Simulation summary

rosickyite (S), (110) slab by r2SCAN+rVV10 -> surface energy 0.12 J/m2
TiC$_2$ (111) in C2/c by DFT-r2SCAN -> surface energy 0.88 J/m2
CrVO$_4$ in Pnc2 by r2SCAN+U with independent particles and r2SCAN+U's gap -> spread of the onset of absorption between polarisations 0.13 eV, electronic permittivity by independent particles 9.04, absorption coefficient at 589 nm 18.12 per μm, limiting solar efficiency of a film 50 nm thick 14.0 %
PbTi$_2$O$_6$ in C2/m by r2SCAN+rVV10 -> shear modulus 67 GPa, Young's modulus 176 GPa
RbNbS2 in P63/mmc by DFT-HSE06 -> theoretical least direct gap 1.46 eV
ordered MgHf$_{0.5}$Zr$_{1.5}$N$_3$ in C2/m by DFT-r2SCAN -> formation energy -1.72 eV/atom
Cu$_4$CoTa$_3$O$_{12}$ in R3 by r2SCAN+U -> volume 10.8 Å³/atom
Mg$_3$H$_4$O in P$\bar{3}$m1 by DFT-HSE06 -> theoretical least direct gap 5.92 eV
ZnSiN$_2$ in I$\bar{4}$2d by DFT-r2SCAN -> bulk modulus 217 GPa
Ag$_4$WO$_5$ in I$\bar{4}$ by r2SCAN+U -> volume 16.9 Å³/atom
(ClF$_2$)(PF$_6$) in P$\bar{1}$ by DFT-HSE06 -> theoretical least direct gap 5.51 eV
AgZn$_2$AlO$_4$ in I$\bar{4}$2m by DFT-r2SCAN -> lattice thermal conductivity along a at 300 K by the Boltzmann equation in r2SCAN 4.56 W/(m K), lattice thermal conductivity along b at 300 K by the Boltzmann equation in r2SCAN 4.56 W/(m K), lattice thermal conductivity along c at 300 K by the Boltzmann equation in r2SCAN 3.66 W/(m K), free path beyond which half of the heat is carried at 300 K by the Boltzmann equation in r2SCAN 12.6 nm, mean lattice thermal conductivity with one isotope of each element at 300 K by the Boltzmann equation in r2SCAN 4.35 W/(m K), share of the heat-carrying phonons' scattering that is by four-phonon collisions at 300 K by the Boltzmann equation in r2SCAN 22.2 %
(NO$_2$)NbF$_6$ in Cmmm by BSE on r2SCAN -> linear dichroism of the O K edge 11.50 Mb, depth of the O K edge's first peak under the conduction band by the Bethe-Salpeter equation 7.9 eV
post-perovskite CaPtO$_3$, temperature: 300 by DFT-HSE06 -> lattice thermal conductivity along c at 300 K by the Boltzmann equation in HSE06 22.60 W/(m K)
Sr$_3$PbSeS$_3$ in Pm$\bar{3}$m by G0W0 from r2SCAN, with spin-orbit coupling where it matters, at 300 K -> density-of-states mass of the holes by G0W0 0.18 mₑ
Ba$_7$Cd$_2$Zn$_4$Hf$_4$O$_{21}$ in C2/m by DFT-r2SCAN -> volume 14.9 Å³/atom
HfSnO$_4$ in P2/c, temperature: 300, grain: 20 by Boltzmann equation in r2SCAN -> mean lattice thermal conductivity at 300 K by the Boltzmann equation in r2SCAN 16.65 W/(m K), lattice thermal conductivity in its worst direction at 300 K by the Boltzmann equation in r2SCAN 13.14 W/(m K), ratio of the best direction's lattice thermal conductivity to the worst's at 300 K by the Boltzmann equation in r2SCAN 1.46, mean width of the phonons, as a share of their frequency, at 300 K by the Boltzmann equation in r2SCAN 1.07 %, share of the lattice thermal conductivity that is tunnelling between modes at 300 K by the Boltzmann equation in r2SCAN 1.84 %, mean lattice thermal conductivity in r2SCAN at 300 K in grains of 20 nm 5.4 W/(m K)
LaPt$_2$O$_4$ in I4$_1$/a by DFT-r2SCAN -> volume 13.2 Å³/atom
Cs$_2$Na$_2$Se in R$\bar{3}$m by DFT-PBEsol -> magnetic moment 0.00 μB/atom
rock-salt YN in Fm$\bar{3}$m, temperature: 300 by Boltzmann equation in the hybrid HSE06 -> mean lattice thermal conductivity in HSE06 at 300 K 21.3 W/(m K), lattice thermal conductivity in its worst direction at 300 K by the Boltzmann equation in HSE06 21.26 W/(m K), ratio of the best direction's lattice thermal conductivity to the worst's at 300 K by the Boltzmann equation in HSE06 1.00, mean width of the phonons, as a share of their frequency, at 300 K by the Boltzmann equation in HSE06 1.76 %, share of the lattice thermal conductivity that is tunnelling between modes at 300 K by the Boltzmann equation in HSE06 0.75 %
Ca$_2$CuO$_3$ in Immm by r2SCAN+U+rVV10 -> volume 12.3 Å³/atom [experimental value: volume 12.56 Å³/atom (diffraction)]
Zr3Pd3Sb4 in I-43d by DFT-r2SCAN -> static dielectric constant 44.8
TeO2 in P42/mnm by DFT-r2SCAN -> volume 14.5 Å³/atom [experimental value: volume 14.50 Å³/atom (diffraction)]
RuCd$_2$Sb in P4$_2$/mnm by DFT-r2SCAN -> formation energy 0.01 eV/atom
AuSbSe in Pca2$_1$ by r2SCAN+D4 -> formation energy -0.15 eV/atom
ordered Sr$_{0.5}$Ca$_{0.5}$N$_2$ in I4$_1$/amd by DFT-r2SCAN -> density 3.55 g/cm³, energy above competing phases 13 meV/atom, states at Fermi level 0.04 per eV per atom
Mg$_3$BiSb$_5$ in I2$_1$2$_1$2$_1$, temperature: 900, carriers: electrons, doping: 19 by strained cells' stresses (r2SCAN+rVV10) -> longitudinal modulus, as AMSET was given it 50 GPa
Bi$_2$ZnO$_4$ in P4$_2$/mbc by r2SCANh -> volume 16.1 Å³/atom
α-MoSi$_2$ in I4/mmm by DFT-r2SCAN -> resistivity at 300 K of a square wire 8 nm wide in r2SCAN, with any correction for spin-orbit coupling 26.6 μΩ cm, Drude lifetime of the electrons at 300 K in r2SCAN, with any correction for spin-orbit coupling 63.0 fs, phonon-limited resistivity at 77 K by Ziman's formula in r2SCAN, with any correction for spin-orbit coupling 1.03 μΩ cm, plasma energy in r2SCAN, with any correction for spin-orbit coupling 2.31 eV, rise of the phonon-limited resistivity with temperature at 300 K in r2SCAN, with any correction for spin-orbit coupling 0.433 % per K, ratio of the highest to the lowest resistivity by direction 1.44
Cu$_2$Pt$_4$SiB$_2$S$_{10}$ (150) in P222$_1$ by DFT-r2SCAN -> surface energy 0.78 J/m2
Y4ZrIr2 in C2/c by DFT-r2SCAN -> resistivity at 300 K 182.9 μΩ cm
Mg$_4$P$_6$N$_{12}$Te in I$\bar{4}$3m by first-order quasi-harmonic phonons in HSE06 (with r2SCAN's k-mesh correction) -> volume at 300 K with vibrations by HSE06 13.01 Å³ per atom, share of the positive part of the expansion at 300 K that modes with a negative Grüneisen parameter cancel, by HSE06 14 %